crystal & symmetry & method & result & observed \\
\hline
tetragonal InGd$_2$Ge$_2$ & No. 127 & PBE+U & lattice parameter along the a axis 7.500 Å; cell parameter along the c axis 4.238 Å & a = 7.339, c = 4.23 Å (single crystal, 120 K, single-crystal X-ray diffraction) \\
orthorhombic HfBi$_2$PbO$_6$ & No. 25 & GGA-PBEsol & electron effective mass m* 0.59 m0 & - \\